Computed values

1. trigonal Al2In4N3As3 (space group P3m1): r2SCAN electronic density of states near the Fermi level (within about 0.4 eV) 0.107 states/eV per atom
2. hexagonal Ni7Mn (space group P-6m2): PET-OMat-S (machine-learned potential) lowest Γ-point phonon frequency excluding acoustic modes (imaginary reported as negative) 138.8 1/cm
3. MgLi2SnS4 (space group P-42m): PET-OMAD-S (machine-learned potential) E_f -1.05 eV atom⁻¹
4. InGa7Se7S (space group P3m1), +2% biaxial strain in the (0001) plane: rev-vdW-DF2 (remark: doubtful: the gap is so narrow that the bands may be inverted) hole conductivity effective mass (directional harmonic mean) 0.116 mₑ
5. ZrNi3Ge4 (space group Pm): vdW-DF2 electronic density of states near the Fermi level (within about 0.2 eV) 0.483 states/eV per atom
6. hexagonal Co3Fe (space group P63/mmc): EAM (force field) elastic constant C44 55.27 GPa, VRH Poisson's ratio 0.361, longitudinal acoustic velocity (polycrystalline average) 5.298 km s⁻¹, polycrystalline transverse sound velocity 2.473 km s⁻¹, Debye temperature derived from elastic moduli 370.3 K
7. hexagonal FeGe (space group P6/mmm), +1.5% uniaxial strain along [0001]: PBEsol average volume per atom 13.9 Å³/atom; vs experiment: unstrained FeGe (P213): volume = 12.89 Å³/atom (diffraction)
8. hexagonal AlHf5 (space group P-62m): LDA (remark: doubtful: it includes the strain energy of another functional's geometry) E_f -0.10 eV atom⁻¹
9. tetragonal Mg2Ge5ZnO8 (space group P4mm), at 2 GPa: HSE06 computed energy gap 1.36 eV
10. tetragonal ordered In0.75Al0.25As0.5Sb0.5 (space group P-4m2), +2.4% uniaxial strain along [100]: r2SCAN c-axis length 12.23 Å, theoretical density 5.232 g/cm³, mean nearest-neighbor separation 2.670 Å, d_min(In–first shell) 2.675 Å, first-shell In bond distance (max.) 2.809 Å, average lateral strain -0.674 %
11. TiMnCo6 (space group P4/mmm), +0.5% biaxial strain in the (001) plane: PBEsol+DMFT largest persistent d-electron local moment in the paramagnet 1.298 μ_B, maximum instantaneous local moment of a d shell 2.404 μ_B, quasiparticle mass enhancement 1/Z 1.864
12. monoclinic Al2GaP3 (space group Cc), +2% uniaxial strain along [100]: r2SCAN+D3(BJ) hole conductivity effective mass (directional harmonic mean) 0.328 mₑ, elastic strain energy 3.512 meV per atom, σ (uniaxial, tension positive) 2.832 GPa
13. Sc4SiGe3 (space group P-1), P-1 order with 50% unlike pairs: PET-OMAD-S (machine-learned potential) bulk modulus 96 GPa
14. rhombohedral Mo2Ti2HfN5 (space group R-3m): LDA electronic density of states near the Fermi level (within about 0.2 eV) 0.541 states/eV per atom
15. tetragonal BiPd9Fe2 (space group I4/mmm), I4/mmm order with 67% unlike pairs: PBEsol+DMFT (remark: not the ground state) largest persistent d-electron local moment in the paramagnet 3.053 μ_B, maximum instantaneous local moment of a d shell 3.147 μ_B
16. orthorhombic Hg5FeZr6 (space group Immm): HSE06 electronic density of states near the Fermi level (within about 0.4 eV) 0.451 states/eV per atom